Computed values

formula & symmetry & case & method & remark & result & experiment \\
\hline
copper cobalt tin selenide & I-42m & biaxially strained by +2.4% in the (110) plane, cell otherwise fixed & GGA-PBEsol & - & mean nearest-neighbour (NN) spacing 2.410 Å; shortest bond length from Sn to its first coordination sphere 2.657 Å; longest Sn–neighbour distance in the first coordination sphere 2.675 Å & - \\
rock-salt europium(II) sulfide & - & +0.8% strain applied along the [111] axis & GGA-PBEsol & - & net spin moment 3.48 Bohr magnetons per atom & unstrained EuS (rock-salt, Fm-3m): saturation moment per atom = 3.44 μB \\
lithium iodate & P63 & +1% isotropic strain within the (0001) plane & GGA-PBE & - & average volume per atom 14.2 Å3/atom & unstrained LiIO3 (P63): volume = 13.44 Å³/atom (diffraction) \\
Cd8S4Te3Se & P3m1 & - & GGA-PBE & - & average volume per atom 30.2 Å3/atom & - \\
Ba2LuMn4O8 & Cmmm & - & PBE+U & - & average volume per atom 14.8 Å3/atom & - \\
MoRe & P3m1 & - & GGA-PBE & - & a 2.775 Å; cell length c 9.274 Å; density 15.15 g cm⁻³; mean nearest-neighbour (NN) spacing 2.743 Å; shortest bond length from Mo to its first coordination sphere 2.775 Å; longest Mo–neighbour distance in the first coordination sphere 2.907 Å & - \\
cubic rhenium trioxide & - & - & r2SCAN meta-GGA & - & bulk modulus K 259 GPa & bulk modulus = 211 GPa (from measured elastic constants) \\
NiTlFeO4 & Pnma & - & PBE+U & - & formation enthalpy -1.24 eV/atom & - \\
NaBe2Ge2 & P4/nmm & - & PET-OMAD-S (machine-learned potential) & - & bulk modulus K 68 GPa & - \\
WMoO4 & P-6m2 & - & PBE+D3(BJ) & - & formation enthalpy -1.90 eV/atom & - \\
SnSiO4 & P21 & +4.5% strain applied along the [010] axis & MACE-MPA-0 (machine-learned potential) & doubtful: it relaxed to a cell whose proportions differ from the given one's by over 8% & average volume per atom 18.5 Å3/atom & - \\
CdZnSSe & Pmm2 & +2% isotropic strain within the (010) plane & HSE06@PBE & - & computed band gap E_g 1.74 eV & Cd0.5Zn0.5S0.5Se0.5 (wurtzite, P63mc): band gap = 2.43 eV (film, 300 K, optical transmission) \\
CuPt & P-6m2 & - & r2SCAN meta-GGA & - & electronic DOS in a window of about ±0.2 eV centered on the Fermi energy 0.390 states/eV per atom; mean magnitude of the group velocity on the Fermi surface 8.097 10⁵ m/s & - \\
CoPSe3 & R-3 & - & rev-vdW-DF2 & - & average volume per atom 19.8 Å3/atom & - \\
ScFeTa2O8 & Imm2 & - & SevenNet-0 (machine-learned potential) & - & polycrystalline shear modulus in the Voigt-Reuss-Hill approximation 83.32 GPa; E_VRH 217.4 GPa & - \\
Na12In2CuAgO8 & Amm2 & - & MACE-MPA-0 (machine-learned potential) & - & average volume per atom 18.6 Å3/atom & - \\
Zn2GeSiN4 & Pc & +0.75% isotropic strain within the (001) plane & GGA-PBEsol & - & a 5.148 Å; b 5.382 Å; cell length c 8.120 Å; density 5.478 g cm⁻³; mean nearest-neighbour (NN) spacing 1.836 Å; shortest bond length from Ge to its first coordination sphere 1.852 Å & - \\
AlAs & Pa-3 & - & PET-OMat-S+D3(BJ) (machine-learned potential) & - & empirically predicted hardness H_V 5.793 GPa; speed of sound (longitudinal, polycrystalline) 5.482 km/s; polycrystalline transverse sound velocity 3.072 km/s; Debye temperature (elastic) 370.1 K & AlAs (F-43m): longitudinal speed of sound = 5.7 km/s (approximate, derived from GaAs/AlAs superlattice line frequencies with elastic model, along growth axis, Raman folded acoustic phonons); AlAs (cubic, F-43m): Debye temperature = 417 K (300 K); AlAs (zincblende, F-43m): Knoop hardness = 505 kgf/mm² (300 K) \\
SnSi4C & Cm & -2.25% isotropic strain within the (010) plane & MACE-MPA-0 (machine-learned potential) & - & average volume per atom 19.4 Å3/atom & - \\
InAl2N3 & Cmc21 & - & DFT-LDA & - & hole conductivity effective mass (directional harmonic mean) 0.570 m_0 & - \\
HfZrTi2Se8 & P3m1 & +1% isotropic strain within the (0001) plane & r2SCAN+D3(BJ) & doubtful: the gap is so narrow that the bands may be crossed or inverted & computed smallest valence-to-conduction band gap at the same k-point 0.285 eV & - \\
Pb2SSe & R-3m & - & GW (G0W0 from PBE) & - & computed smallest valence-to-conduction band gap at the same k-point 0.825 eV & PbS0.5Se0.5 (alloy, Fm-3m): band gap = 0.33 eV (300 K) \\
Sc6YN7 & Immm & - & GGA-PBE & - & density 4.511 g cm⁻³; mean nearest-neighbour (NN) spacing 2.256 Å; a 3.232 Å; b 4.589 Å; cell length c 22.67 Å; average Y-site bond length (6 nearest neighbors) 2.348 Å & - \\
CdHgSe2 & P-4m2 & +0.5% biaxial strain in the (001) plane & GGA-PBEsol & - & ε_zz (z normal to the (001) plane) -0.798 % & - \\